Simulation summary

- Bi2Te3 (R-3m), sheet, 2 layers: PBE+D3(BJ) calculated bandgap energy 0.6 eV; vs experiment: Bi2Te3 (R-3m): band gap = 0.1 eV (film, 2 layers, Scanning tunnelling spectroscopy)
- Li2SiGeO5 (Cc): LAK calculated bandgap energy 5.0 eV